Simulation summary

Crystal, Space group, Method, Remark, Result, measured
tetragonal La2Pd2O5, "P4_2/m, #84", hybrid DFT (HSE06), -, theoretical direct band gap 3.01 eV; D_calc 7.54 g/cc; E_hull (compound itself excluded from the hull) -56 meV atom⁻¹, "density = 7.555 g/cm³ (powder, X-ray)"
spinel cadmium aluminum selenide, -, DFT (r2SCAN), -, theoretical direct band gap 2.08 eV, "CdAl2Se4 (I-4): band gap = 3.08 eV (13 K, optical energy gap)"
α-BaCu2S2, -, hybrid DFT (HSE06), -, theoretical direct band gap 2.07 eV; theoretical band gap with SOC 2.07 eV, band gap = 2.3 eV (α)
tetragonal AgZn2InS4, "I-42m, #121", hybrid DFT (HSE06), -, theoretical direct band gap 2.22 eV; theoretical band gap with SOC 2.21 eV, Ag0.5In0.5ZnS2 (alloy): optical gap = 1.95 eV (solid solution of ZnS and AgInS2)
tetragonal HgBeSe2, "I-42d, #122", hybrid DFT (HSE06), -, theoretical direct band gap 1.89 eV; theoretical band gap with SOC 1.78 eV; D_calc 6.85 g/cc; E_hull (compound itself excluded from the hull) 34 meV atom⁻¹, -
monoclinic Rb4YBi(IO3)10, "C2, #5", r2SCANh, -, theoretical direct band gap 4.38 eV; theoretical band gap with SOC 4.03 eV; D_calc 5.03 g/cc; E_hull (compound itself excluded from the hull) 2 meV atom⁻¹, -
cubic Sc2GeSe4, "Fd-3m, #227", hybrid DFT (HSE06), -, theoretical direct band gap 1.29 eV; theoretical band gap with SOC 1.21 eV, -
monoclinic ZrSeS, "P2_1/m, #11", hybrid DFT (HSE06), -, theoretical direct band gap 1.50 eV, -
triclinic Rb2USi4O12, "P-1, #2", hybrid DFT (HSE06), -, theoretical direct band gap 4.84 eV, -
triclinic TbCuW2O8, "P-1, #2", hybrid DFT (HSE06), 4f levels left out, theoretical direct band gap 2.80 eV; theoretical band gap with SOC 2.70 eV, -
orthorhombic CdAsP, "I2_12_12_1, #24", r2SCANh, -, theoretical direct band gap 1.87 eV; theoretical band gap with SOC 1.29 eV; D_calc 5.09 g/cc; E_hull (compound itself excluded from the hull) 31 meV atom⁻¹, -
trigonal Sr3YMg8(PO4)8, "P3, #143", PBE0, -, theoretical direct band gap 2.50 eV; D_calc 3.06 g/cc; E_hull (compound itself excluded from the hull) 55 meV atom⁻¹, -
monoclinic Gd(OH)2Cl, "P2_1/m, #11", hybrid DFT (HSE06), -, theoretical direct band gap 6.16 eV; theoretical band gap with SOC 6.03 eV, -
triclinic sodium gadolinium tetrafluoride, "P1, #1", hybrid DFT (HSE06), -, theoretical direct band gap 9.53 eV; theoretical band gap with SOC 9.27 eV, -
orthorhombic SrTb2Se4, "Pnma, #62", hybrid DFT (HSE06), 4f levels left out, theoretical direct band gap 2.19 eV; theoretical band gap with SOC 2.11 eV, -
monoclinic tricalcium divanadate, "C2/m, #12", hybrid DFT (HSE06), -, theoretical direct band gap 5.25 eV, "Ca3V2O8 (R3c): optical gap = 3.55 eV (powder, UV-vis diffuse reflectance onset)"
tetragonal ZnBeSe2, "I-42d, #122", hybrid DFT (HSE06), -, theoretical direct band gap 3.58 eV; theoretical band gap with SOC 3.44 eV, -
Al2GeSe, I-42d, hybrid DFT (HSE06), -, theoretical direct band gap 1.99 eV; theoretical band gap with SOC 1.78 eV, -
K3TiS3, C2/m, DFT (r2SCAN), -, theoretical direct band gap 0.82 eV, -
orthorhombic SrCaCdP2, "Cmc2_1, #36", hybrid DFT (HSE06), -, theoretical direct band gap 1.86 eV; theoretical band gap with SOC 1.79 eV, -
celestite (strontium sulphate), -, hybrid DFT (HSE06), -, theoretical direct band gap 8.16 eV, -
LuTaN2, P63/mmc, hybrid DFT (HSE06), -, theoretical direct band gap 0.70 eV; theoretical band gap with SOC 0.13 eV, -
orthorhombic ZnAlSbTe, "Pmn2_1, #31", r2SCAN+rVV10, -, theoretical direct band gap 1.85 eV, -
monoclinic SiPN3, "P2_1, #4", hybrid DFT (HSE06), -, theoretical direct band gap 5.95 eV, -
monoclinic HfSe2S, "P2_1/m, #11", HSEsol, -, theoretical direct band gap 1.33 eV; D_calc 6.90 g/cc; E_hull (compound itself excluded from the hull) -18 meV atom⁻¹, -
Ag2CdSiTe2S2, C2, hybrid DFT (HSE06), -, theoretical direct band gap 1.67 eV, -
kappa-disodium disilicate, -, hybrid DFT (HSE06), -, theoretical direct band gap 6.39 eV, -
monoclinic Ca3Si8P14, "P2_1/c, #14", DFT (r2SCAN), -, theoretical direct band gap 1.52 eV, -
rhombohedral SbSiTe3, "R-3, #148", vdW-DF-cx, -, theoretical direct band gap 0.31 eV, "band gap = 0.6 eV (powder, optical absorption edge)"
hexagonal aluminium monosulfide, "P6_3/mmc, #194", hybrid DFT (HSE06), -, theoretical direct band gap 3.17 eV, -
Zn2GaO2N, Cmc21, B3LYP, -, theoretical direct band gap 2.86 eV; theoretical band gap with SOC 2.86 eV; D_calc 5.63 g/cc; E_hull (compound itself excluded from the hull) 17 meV atom⁻¹, -
chalcopyrite LISe, "I-42d, #122", hybrid DFT (HSE06), -, theoretical direct band gap 2.61 eV; theoretical band gap with SOC 2.49 eV, "LiInSe2 (Pna21): band gap = 2.83 eV (298 K), band gap = 2.86 eV"